Cr4Mo3 (C2/m), +2.25% biaxial strain in the (001) plane; r2SCAN; longest distance from Mo to its first shell of neighbours: 3.060 Å; strain normal to the (001) plane: -1.800 %
rhombohedral Al2Ga4InN7 (R3m, No. 160); optPBE-vdW; computed smallest direct gap: 1.056 eV
tetragonal PtRh2Y3 (P4/mmm, No. 123); PBEsol; bulk modulus: 122 GPa
Ti3MoCu2 (P-3m1); PET-OMat-S (machine-learned potential); energy of formation: -0.10 eV/atom
monoclinic potassium cyanide (Cc, No. 9), P = 1 GPa; mTASK; onset of strong absorption (10 per μm): 8.481 eV; reflectance at 589 nm: 3.068 %; refractive index at 589 nm: 1.425; extinction coefficient at 589 nm: 0.000; refractive index at 193 nm: 1.549; extinction coefficient at 193 nm: 0.000; vs measured: KCN (cubic, Fm-3m) at ambient pressure: refractive index = 1.41 (at 589 nm)
tetragonal Cu3AgPd2 (I4/mmm, No. 139), I4/mmm ordering, 67% unlike pairs; OFR2; computed band gap: 0.00 eV
tetragonal OsBeSi (I4mm, No. 107); SevenNet-l3i5+D3(BJ) (machine-learned potential); shear modulus (Hill average): 76.95 GPa; Young's modulus (Hill average): 212.2 GPa; elastic constant C11: 361.7 GPa; elastic constant C12: 267.3 GPa; elastic constant C13: 207.2 GPa; elastic constant C33: 549.5 GPa
orthorhombic AgSrAs (Immm, No. 71); HSE06; transverse speed of sound in a polycrystal: 2.250 km/s; elastic Debye temperature: 252.7 K; vs measured: AgSrAs (P63/mmc): Debye temperature = 220 K (single crystal, calorimetric, low-temperature Cp/T fit with T^3 and T^5 terms)
rhombohedral OsNa2Cl6 (R-3, No. 148), -1.5% equibiaxial strain in (0001), other strain components zero; HSE12s (remark: doubtful); computed band gap: 1.77 eV
trigonal PbCd5S3Se3 (P3m1, No. 156), in the unit cell of Cd5HgS3Se3; r2SCAN; mean electron mass: 0.24 m_e
orthorhombic NbMn2B4 (Immm, No. 71); rev-vdW-DF2; net moment: 0.53 μB/atom
orthorhombic Al2In3B3P8 (P222, No. 16), ε_biax = +1% in the (010) plane; LDA; hole mass (harmonic mean over directions): 0.247 m_e
AlTeF (P-1); vdW-DF; mean electron mass: 0.38 m_e
CaO (Pm-3m), at 2 GPa; SCAN+rVV10; volume: 12.0 Å³/atom; vs measured: CaO (Fm-3m) at ambient pressure: volume = 13.92 Å³/atom (298 K, diffraction)
A-type Y2O3 (P-3m1); LDA+SOC; shear modulus (Hill average): 58.13 GPa; Young's modulus (Hill average): 155.9 GPa; elastic constant C11: 278.3 GPa; elastic constant C12: 161.9 GPa; elastic constant C13: 110.6 GPa; vs measured: Y2O3 (Ia-3): shear modulus = 65.9 GPa (ceramic, dynamic elastic sphere resonance), Young's modulus = 173 GPa
MgTe (F-43m), +0.5% biaxial strain in the (110) plane; BLYP; volume: 36.4 Å³/atom; vs measured: unstrained MgTe (P63mc): volume = 32.42 Å³/atom (diffraction)